Compound, Symmetry, Theory, Remark, V/N [A^3/atom], observed
ThAg2, P6/mmm, r2SCAN, -, 22.9, volume = 22.65 Å³/atom (diffraction)
VSe (vanadium(II) selenide), No. 194, PBE, not the ground state, 18.2, volume = 16.59 Å³/atom (diffraction)
LuYO3, No. 8, r2SCAN, -, 13.4, -
AuZnPt4, Pm, PET-OMAD-S (machine-learned potential), -, 15.1, -
NbP (niobium monophosphide), No. 109, PBEsol, -, 15.6, -
SnSi5C6, No. 8, GFN1-xTB (tight binding), -, 11.5, -
NiPd3Pt2Si3, No. 38, r2SCAN, -, 13.8, -
cubic germanium(II) telluride, -, PET-MAD-S 1.6 (machine-learned potential), -, 26.7, volume = 27.16 Å³/atom (diffraction)
CdZnAlGa3O8, No. 160, LDA, -, 10.5, -
NiAs-type SnCu, No. 194, PET-OMAD-S (machine-learned potential), -, 18.2, volume = 19.33 Å³/atom (diffraction)
Ba3ZrTiSnO9, No. 38, SevenNet-0 (machine-learned potential), -, 14.4, -
NaLiTaNbO6, No. 146, PBEsol, -, 11.3, -
TiMoSe4, P-6m2, PBE+D3(BJ), -, 20.3, -
ZnAlCrS4, No. 74, PET-OMat-S (machine-learned potential), -, 18.1, -
Al2AsPO8, No. 82, MACE-MPA-0+D3(BJ) (machine-learned potential), -, 15.9, -
AlB3As4, P-43m, PBEsol, -, 15.9, -
PtNiSi2, No. 99, MACE-MPA-0 (machine-learned potential), -, 13.1, -
Sm2O2Te, No. 139, PET-OMat-S (machine-learned potential), -, 20.6, volume = 20.23 Å³/atom (diffraction)
Si2GeC, No. 8, PBEsol, -, 15.0, -
GeSiO4, Pmn21, MACE-MPA-0 (machine-learned potential), -, 8.9, -
Al3P2As, No. 156, MACE-MPA-0 (machine-learned potential), -, 21.5, -
WMoTe4, No. 187, rVV10, -, 26.6, -
TiSe, P63/mmc, PET-OMat-S (machine-learned potential), -, 17.2, volume = 17.06 Å³/atom (diffraction)
Ti2CN, No. 123, PBE, -, 9.9, -